Within DFT-PBEsol, PdSiF6 (space group R-3m) (remark: without LO-TO splitting) is found to have a highest zone-center phonon frequency of 730 cm⁻¹.

BiRbFr₂H₂F₄ (space group I4/mmm, #139) was studied in HSE12, where its theoretical band gap equals 3.39 eV.

SbP₃ (space group P1, #1) was studied in optB88-vdW, where its volume equals 23.1 Å³ per atom.

Within DFT-HSE06, 2-MnP₄ (space group P-1, #2) ((010)-plane biaxial strain: +2%) is found to have a lowest optical phonon at the zone centre (negative if imaginary) of 176.0 cm⁻¹.

Al₃B₂Sb₅ (space group R3m, #160) was studied in DFT (LDA), where its volume equals 24.2 Å³ per atom.

TaGaO₄ (space group C2/m, #12) was studied in DFT-r2SCAN, where its formation energy equals -2.68 eV per atom.

MgAgAs-type PtTiGe (ε_[111] = +2%, uniaxial) was studied in rMS-RPBEl, where its theoretical smallest direct gap equals 1.846 eV.

Experimentally, CaO (Fm-3m) has a volume of 13.97 Å³/atom (293 K, diffraction). Within DFT-r2SCAN, CaO (space group P63/mmc) is found to have a volume of 16.5 Å³ per atom.

Cs2PtS2 (space group Immm) was studied in DFT-PBEsol, where its formation energy equals -0.97 eV per atom.

PtSiO3 (space group C2/m) was studied in rVV10, where its mean electron effective mass equals 1.19 electron masses.

Within BEEF-vdW, PbCdNa₂O₄ (space group I-42m, #121) is found to have a volume of 17.5 Å³ per atom.

Al₂GaAs₂Sb (space group I-4m2, #119) (ε_[100] = +1.5%, uniaxial) was studied in evGW@r2SCAN, where its theoretical band gap equals 1.81 eV.

CoSi (space group R-3m, #166) was studied in DFT-r2SCAN, where its volume equals 11.9 Å³ per atom.

Within r2SCAN+rVV10, Pt₂PdBaO₆ (space group Cmmm, #65) is found to have a density of states within about 0.2 eV of the Fermi level of 0.178 states/eV per atom.

Al₃CuPt₂Y₃ (space group P-62m, #189) was studied in DFT-PBEsol, where its bulk modulus equals 110 GPa.

Cs2Hg2Br2ICl3 (space group Pm) was studied in PBEsol+D3(BJ) (remark: doubtful: it includes the strain energy of another functional's geometry), where its formation energy equals -1.26 eV per atom.

La2Ni2Al (space group Immm) was studied in DFT-HSE06, where its formation energy equals -0.44 eV per atom.

Within PET-MAD-S 1.6 (machine-learned potential), CuSrAsF (space group P4/nmm, #129) is found to have a volume of 18.2 Å³ per atom.

Y3AlN4 (space group R3m) (on the lattice of In3AlN4) was studied in HISS, where its theoretical band gap equals 3.66 eV.

Within rVV10, ScSbSeTe2 (space group C2/m) is found to have a volume of 30.9 Å³ per atom.

Au₄Nb₃TaLa₂ (space group C222, #21) was studied in DFT-r2SCAN, where its theoretical band gap equals 0.00 eV.

Mo₃S₃SeTe₂ (space group Cm, #8) was studied in HSE06+D3(BJ) (remark: doubtful: it includes the strain energy of another functional's geometry), where its formation energy equals -0.73 eV per atom.

ScK₂SbTe₃S (space group Pm, #6) (ε_[001] = +1.2%, uniaxial) was studied in MACE-MPA-0 (machine-learned potential), where its volume equals 32.5 Å³ per atom.

In experiments on unstrained ZnGeAs2 (chalcopyrite, I-42d), a = 5.672, c = 11.153 Å (298 K) and the density is 5.32 g/cm³. Within DFT-r2SCAN, chalcopyrite ZnGeAs₂ ((110)-plane biaxial strain: +2.4%) is found to have a lattice constant a of 5.709 Å, a lattice constant c of 11.47 Å, a density of 5.117 g/cm³, a mean distance to the nearest neighbour of 2.460 Å, a shortest distance from Ge to its first shell of neighbours of 2.459 Å and a longest distance from Ge to its first shell of neighbours of 2.484 Å.